First-principles data

[DFT (r2SCAN)] NbPtAl2 (space group P4/mmm, no. 123), -0.75% axial strain in the [001] direction: minimum optical phonon frequency ω_min at the Γ point (imaginary modes negative) = 100.5 cm^-1
[DFT-PBEsol] AgCr2BiCl8 (space group I422) (remark: not the ground state; doubtful): mh* (harmonic average over directions) = 3.339 m_e
[DFT-PBEsol] 2H delafossite CuAlO2, biaxial ε∥ = +1.6%, (10-10) plane (remark: without LO-TO splitting): highest phonon wavenumber at q = 0 (without LO–TO splitting) = 815 cm^-1 [measured: unstrained CuAlO2 (rhombohedral delafossite, R-3m): highest zone-centre phonon 767.2 cm⁻¹ (Raman spectroscopy)]
[hybrid DFT (HSE06)] VTiSi2C4 (space group P3m1, no. 156), same cell size and shape as WTiSi2C4: density of electronic states g(E) within roughly 0.2 eV on either side of the Fermi level = 0.165 states/eV per atom
[DFT (r2SCAN)] Ca3Ag2 (space group P-3m1, no. 164): mean atomic volume = 30 Å^3/atom
[hybrid DFT (HSE06)] Au2AlGaS4 (space group I-4, no. 82): calculated minimum direct energy gap = 1.479 eV
[r²SCAN+D3(BJ)] Se (space group C2/m, no. 12), pressurized to 4 GPa (remark: without LO-TO splitting): highest phonon wavenumber at q = 0 (without LO–TO splitting) = 384 cm^-1 [measured: Se (trigonal, P3121) at ambient pressure: highest zone-centre phonon 237 cm⁻¹ (A1 mode, Raman scattering)]
[GW (G₀W₀@HSE06)] K2Au2SeS (space group Pmc21, no. 26): calculated Eg = 3.6 eV
[r²SCAN+SOC] Pb5ZnSe2Te4 (space group P3m1, no. 156): E_form = -0.3 eV per atom
[hybrid DFT (HSE06)] Hf2CN (space group I41/amd, no. 141): density of electronic states g(E) within roughly 0.2 eV on either side of the Fermi level = 0.169 states/eV per atom
[DFT-PBEsol] SrPbV2O8 (space group P-3, no. 147) (remark: doubtful: two programs disagree under PBEsol): conduction-band effective mass = 5.51 m_e
[DFT (r2SCAN)] MoRh6Al (space group P4/mmm, no. 123): E_form = -0.4 eV per atom
[DFT (LDA)] Cu2CdSnS2Te2 (space group C2, no. 5) (remark: doubtful: it includes the strain energy of another functional's geometry): E_form = -0.3 eV per atom
[PET-OMAD-S+D3(BJ) (machine-learned potential)] MgSiO3 (space group C2/m): mean atomic volume = 10 Å^3/atom [measured: MgSiO3 (Pbca): volume 10.43 Å³/atom (diffraction)]
[hybrid DFT (HSE06)] Ca2Ag3La (space group P4/mmm): density of electronic states g(E) within roughly 0.2 eV on either side of the Fermi level = 0.628 states/eV per atom
[hybrid DFT (HSE06)] Hf2Ag (space group I4/mmm, no. 139), same cell size and shape as Ti2Ag: density of electronic states g(E) within roughly 0.2 eV on either side of the Fermi level = 0.370 states/eV per atom, average band velocity magnitude at EF = 6.203 10⁵ m/s
[DFT (r2SCAN)] KAg2PO3S (space group Cm, no. 8) (remark: without LO-TO splitting): highest phonon wavenumber at q = 0 (without LO–TO splitting) = 1105 cm^-1
[DFT (r2SCAN)] ZrTiZn4 (space group F-43m, no. 216), biaxial ε∥ = +2.25%, (001) plane: density of electronic states g(E) within roughly 0.2 eV on either side of the Fermi level = 0.387 states/eV per atom, spin polarisation near the Fermi level = 11.11 %, maximum atom-resolved spin moment = 1.512 μ_B, strain energy = 10.72 meV/atom, average in-plane stress (σxx + σyy)/2 (tensile > 0) = 4.674 GPa
[HISS] CaMgAgLa (space group Imm2, no. 44): calculated Eg = 0.0 eV
[DFT (LDA)] RbRhO2 (space group R-3m, no. 166): mean atomic volume = 13 Å^3/atom
[DFT (LDA)] BaAg2SiTe4 (space group I222) (remark: without LO-TO splitting): highest phonon wavenumber at q = 0 (without LO–TO splitting) = 351 cm^-1
[HISS] AlIn3Te4 (space group I422, no. 97): calculated Eg = 0.3 eV
[DFT (LDA)] Co2AlRu3Cu2 (space group I4mm): magnetic moment per atom = 0.3 μB/atom
[MACE-MPA-0 (machine-learned potential)] CuAuV2O6 (space group R3, no. 146) (remark: doubtful: the cell and its end members may not have kept one structure): ΔH_mix relative to CuVO3 (R-3) and AuVO3 (R-3) = 21.91 meV/atom
[HSE06+D3(BJ)] Pd3TeS3Se2 (space group P3m1, no. 156): density of electronic states g(E) within roughly 0.2 eV on either side of the Fermi level = 0.281 states/eV per atom
[DFT (LDA)] CaCdCu4O6 (space group Pmm2, no. 25), biaxial ε∥ = -1.5%, (100) plane: density of electronic states g(E) within roughly 0.4 eV on either side of the Fermi level = 0.286 states/eV per atom
[SevenNet-0 (machine-learned potential)] antiperovskite Sr3SnO (space group Pm-3m): mean atomic volume = 28 Å^3/atom
[PET-MAD-S 1.6 (machine-learned potential)] Ca2ZnSi (space group Amm2): bulk modulus = 44 GPa
[TASK] AgCu2SbTe4 (space group I-42m), at 6 GPa: density of electronic states g(E) within roughly 0.2 eV on either side of the Fermi level = 0.077 states/eV per atom
[DFT (r2SCAN)] Ag2CaPbCl6 (space group R3): frequency of the highest optical mode at Γ in the computed cell = 230.3 cm^-1
[DFT-PBEsol] HfZrTi2Ta4Ge4 (space group Amm2) (remark: doubtful: the cell and its end members may not have kept one structure): ΔH_mix relative to HfTiTa2Ge2 (I4mm) and ZrTiTa2Ge2 (I4mm) = 0.206 meV/atom
[DFT (LDA)] In2TaNbO8 (space group P2, no. 3), biaxial ε∥ = +0.75%, (010) plane: calculated Eg = 3.3 eV